Simulation summary

GGA-PBEsol gives ZnNi₃O₇ in R3̄, No. 148 ((0001) in-plane biaxial strain of +2%) a volume of 10.2 Å³ per atom.

r2SCAN meta-GGA gives Ru₄TaGe₃ in I4/mmm, No. 139 a volume of 14.3 Å³ per atom.

GGA-PBEsol predicts that AgScBaSe₃ in P2₁/m, No. 11 ((001) in-plane biaxial strain of -0.8%) has a volume of 24.7 Å³ per atom.

r2SCAN meta-GGA predicts that AuIr₃Y₄ in P4/mmm, No. 123 ([100] axis strained uniaxially by +1%) has a volume of 20.8 Å³ per atom.

rVV10 predicts that C₆H₆In₂Br₂Se₄ in P1̄, No. 2 (at 1 GPa) has a volume of 17.3 Å³ per atom.

When Co5Y (P6/mmm) is measured, the volume is 13.88 Å³/atom (diffraction). PET-OMat-S (machine-learned potential) gives CaCu5-type Co₅Y a volume of 13.7 Å³ per atom.

SOGGA11 gives Lu5Se4O in I4/mmm a volume of 21.2 Å³ per atom.

SevenNet-l3i5 (machine-learned potential) predicts that Cu2ZnGaTe4 in I-4 (-0.5% uniaxial strain along [100]) has a volume of 27.9 Å³ per atom.